CrOsO6 (P4/mbm) was studied in PBEsol, where its formation energy equals -1.22 eV/atom.

periclase (MgO) (external pressure of 9 GPa) was studied in PBE+D3, where its volume equals 8.9 Å³/atom. In experiments on MgO (Fm-3m) at ambient pressure, the volume is 9.31 Å³/atom (296 K, diffraction).

Sn₂Ge₅Si (No. 156) (ε_[0001] = +1.5%, uniaxial) was studied in GFN1-xTB (tight binding), where its volume equals 26.1 Å³/atom.

Within LDA+U, tantalum niobium oxide (TaNbO₅) (No. 26) (remark: doubtful) is found to have a hole mass (harmonic mean over directions) of 4.870 m_e.